Calculations on FeCaOTe in #11 with HSE06 yield a magnetic moment per atom of 0.0 Bohr magnetons per atom. With PET-OMAD-S (machine-learned potential), we obtain for SrClBr in P4/nmm a cell volume per atom of 30 Å3/atom. Calculations on KYPo2 in P63/mmc with vdW-DF-C09 (remark: without LO-TO splitting) yield a highest-frequency Γ mode without LO–TO splitting of 177 cm⁻¹. With r2SCAN, we obtain for CdAlSbTe in R3m (remark: doubtful) a κL,c(300 K) of 7.176 W/mK. With EAM (force field), we obtain for Co2PdPt in #65 a cell volume per atom of 13 Å3/atom. Calculations on GeSi2 in #74 (+0.5% uniaxial strain along [010]) with PBEsol yield a cell volume per atom of 21 Å3/atom. Calculations on D1a Ni4W (+2.4% uniaxial strain along [110]) with MEAM (force field) yield a cell volume per atom of 12 Å3/atom. When unstrained Ni4W (I4/m) is measured, the volume is 11.67 Å³/atom (diffraction). With PBEsol, we obtain for Zn6Te5O in #6 a cell volume per atom of 25 Å3/atom. Calculations on CaO2 in #71 with vdW-DF2 yield a cell volume per atom of 14 Å3/atom. Calculations on Sr4Zn3HgAs4 in P1 with SOGGA11 (remark: doubtful) yield a calculated direct band gap of 0.930 eV. Calculations on AlRuMg in #47 with r2SCAN yield a density of states within about 0.4 eV of the Fermi energy of 0.392 states/eV per atom, a degree of spin polarisation around EF of -0.53 % and a largest atomic spin magnetic moment of 0.337 μ_B. With SCAN+rVV10, we obtain for Pb4MgSe5 in #160 (remark: doubtful: it includes the strain energy of another functional's geometry) an enthalpy of formation of -0.5 eV atom⁻¹. With HSE06, we obtain for CuPdCa2 in #225 a cell volume per atom of 23 Å3/atom. Calculations on Pd2CaAsP3 in #44 (-1.2% biaxial strain in the (001) plane) with HSE12 yield a cell volume per atom of 19 Å3/atom. With TASK, we obtain for wurtzite CdSe in #186 a calculated band gap of 2.1 eV. When CdSe (P63mc) is measured, the band gap is 1.74 eV (hexagonal). Calculations on MnNa3H6 in #148 (-3.6% biaxial strain in the (11-20) plane, other dimensions held) with r2SCAN yield a largest atomic spin magnetic moment of 1.651 μ_B, a strain energy Es of 8.100 meV atom⁻¹ and an average of the two in-plane principal stresses (tension taken as positive) of -3.556 GPa. With PBEsol, we obtain for Au2FeMn3C2 in #6 a magnetic moment per atom of 1.1 Bohr magnetons per atom. With r2SCAN, we obtain for YMg6Sr in #123 a room-temperature resistivity of 20 uOhm cm. With HSE06, we obtain for AlLu in #221 (-0.8% uniaxial strain along [001]) (remark: without LO-TO splitting) a highest-frequency Γ mode without LO–TO splitting of 234 cm⁻¹. With r2SCAN, we obtain for Ga2AuCuS4 in #82 an enthalpy of formation of -0.6 eV atom⁻¹. With TM, we obtain for Tl2PbSe2O8 in #166 a cell volume per atom of 16 Å3/atom. Calculations on NiFe2Mn in #139 (+1% biaxial strain in the (001) plane) with HSE12s yield a largest atomic spin magnetic moment of 4.133 μ_B. With PBEsol, we obtain for TiFeF6 in #2 (remark: not the ground state) a cell volume per atom of 15 Å3/atom. With LDA, we obtain for PdRuHf2 in #123 an enthalpy of formation of -0.7 eV atom⁻¹. With mBJ, we obtain for ordered Ge0.25Si0.75C in #115 (-1.5% uniaxial strain along [001]) a calculated band gap of 2.3 eV. With MACE-MPA-0 (machine-learned potential), we obtain for 4H-Ag in P63/mmc (+2.4% uniaxial strain along [11-20], other dimensions held) a strain energy Es of 3.431 meV atom⁻¹ and a uniaxial stress (tension positive) of 2.395 GPa. With HSE06, we obtain for CuTe2 in #58 a density of states within about 0.2 eV of the Fermi energy of 0.445 states/eV per atom. Calculations on RhSrNaF6 in #149 with PBEsol yield a cell volume per atom of 15 Å3/atom. Calculations on PbSb2O6 in C2/m with r2SCAN yield an electron band mass of 0.49 mₑ. With TPSS, we obtain for In4PAs2Sb in #115 an enthalpy of formation of -0.1 eV atom⁻¹. With PBEsol, we obtain for TiIr3 in P63/mmc an elastic stiffness coefficient c33 of 609.4 GPa, an elastic stiffness coefficient c44 of 143.8 GPa, a ν (Hill average) of 0.270, a vL (polycrystal) of 5.482 km s⁻¹, an aggregate shear-wave velocity VS of 3.077 km s⁻¹ and a Debye temperature from elastic constants of 421.8 K. With r2SCAN, we obtain for CuZn2 in #129 (-3.6% biaxial strain in the (001) plane) a cell volume per atom of 13 Å3/atom.